Computed values

PBE gives the (001) surface of bcc Fe (Im-3m) (7.0 Å film) a net magnetization of 2.61 μB/atom.
r2SCAN predicts that the B2 HfRu (110) surface (Pm-3m, no. 221) (11.3 Å film) (remark: doubtful: it includes the strain energy of another functional's geometry) has a surface energy γ of 2.52 J/m².
PBEsol gives the (010) surface of Ag3SnP7 (P21/m) (16.5 Å film) a mean nearest-neighbour (NN) spacing of 2.281 angstrom, a film thickness measured between the outermost atomic centers of 15.23 angstrom and a minimum distance between any two atoms of 2.043 angstrom.
PBEsol gives Sn substituting for As (site 3 of 5) in Al6PAs5 (Cm) (1 in 10) (remark: doubtful) a total magnetic moment per cell of 0.442 Bohr magnetons and a maximum atom-resolved spin moment of 0.073 Bohr magnetons.
LDA gives rhombohedral Mg1 Pb1 Se1 Te1 (R3m, no. 160) a theoretical widest band gap in the vicinity of the Fermi level of 0.331 eV and a theoretical energy gap between occupied and unoccupied states of 0.331 eV.
PBE gives the orthorhombic Mg1 O2 Zn1 (100) surface (Cmmm, no. 65) (3.9 Å film) an electron work function of 4.81 eV.
PBE gives Pd substituting for Cu in Cu2InAlO4 (C2/m) (25% Pd) a lattice parameter a of 11.86 angstrom, a unit-cell parameter b of 3.082 angstrom, a lattice parameter c of 5.474 angstrom, a mean dopant–neighbour distance over the 2 closest atoms of 2.011 angstrom and a relative variation of the volume per atom of 1.089 %.
PBEsol predicts that the orthorhombic Ge1 O4 Sn1 (010) surface (Cmmm, no. 65) (13.1 Å film) has an IP of 7.47 eV.
PBEsol gives the monoclinic Al2 Cu1 (001) surface (P2/m, no. 10) (13.2 Å film) an electron work function of 4.21 eV.
LAK predicts that a Mo-on-Ru substitution in tetragonal Al4 Co1 Rh1 Ru2 (P4/mmm, no. 123) (25% Mo) has a DOS near E<sub>F</sub> (about ±0.4 eV) of 0.324 states/eV per atom, a spin polarization around the Fermi energy of -23.61 %, a total magnetic moment per cell of 3.315 Bohr magnetons and a maximum atom-resolved spin moment of 1.799 Bohr magnetons.
r²SCAN+D3(BJ)-ATM predicts that the tetragonal As1 Nb1 Si1 (100) surface (P4/nmm, no. 129) (6.9 Å film) has a DOS near E<sub>F</sub> (about ±0.2 eV) of 0.502 states/eV per atom.
PBE gives the orthorhombic Al3 As1 In2 P4 (100) surface (Imm2, no. 44) (6.0 Å film) an electron affinity χ of 5.02 eV.
LDA predicts that a freestanding sheet of hexagonal In1 S1 (P-6m2, no. 187) (2 layers) has a theoretical minimum direct band gap of 1.259 eV. Measurements on bulk In1 S1 (orthorhombic, Pnnm) find a smallest direct gap of 2.58 eV (single crystal, 10 K, optical absorption).
AM05 gives the wurtzite ZnTe (11-20) surface (P6<sub>3</sub>mc, no. 186) (10.7 Å film) an IP of 5.21 eV. When ZnTe (F-43m) is measured, the ionisation energy is 5.79 eV.
PBE+D3(BJ) gives a sheet of ZrSeTe (P3m1) (2 layers) a DOS near E<sub>F</sub> (about ±0.2 eV) of 0.244 states/eV per atom.
MACE-MPA-0 (machine-learned potential) gives Ge substituting for Si in α-cristobalite SiO2 (P41212) (1 in 8) a substitutional energy of 3.67 eV.
r²SCAN+SOC predicts that the orthorhombic B4 Th1 W1 (010) surface (Cmmm, no. 65) (14.4 Å film) has a DOS near E<sub>F</sub> (about ±0.2 eV) of 0.316 states/eV per atom.
PBEsol predicts that the monoclinic Al2 Ni1 (100) surface (C2/m, no. 12) (6.3 Å film) has a surface energy γ of 1.60 J/m².
optB88-vdW gives the orthorhombic Ge1 O4 Si1 (100) surface (Cmmm, no. 65) (12.3 Å film) an electron affinity χ of 5.89 eV.
PBEsol predicts that the triclinic Mg1 Si1 (010) surface (P-1, no. 2) (11.5 Å film) has a DOS near E<sub>F</sub> (about ±0.2 eV) of 0.257 states/eV per atom.
LDA+SOC gives a sheet of W2S3Te (Pmc21) (2 layers) (remark: doubtful) an IP of 4.13 eV.
HSE06@PBE predicts that the tetragonal Hf1 S4 Zr1 (100) surface (I-4m2, no. 119) (7.6 Å film) has an IP of 6.33 eV.
PBE+D3(BJ) gives the trigonal Ga1 In1 Sb2 (11-20) surface (P3m1, no. 156) (8.9 Å film) a theoretical electronic band gap of 1.03 eV. Experimentally, bulk Ga0.5In0.5Sb (alloy, F-43m) has a band gap of 0.34 eV.
PBE predicts that the neutral Li self-interstitial in monoclinic As4 Ca4 Ga1 Li1 (Cm, no. 8) (30-atom cell, from the pure elements) (remark: doubtful) has an energy of formation of -0.46 eV.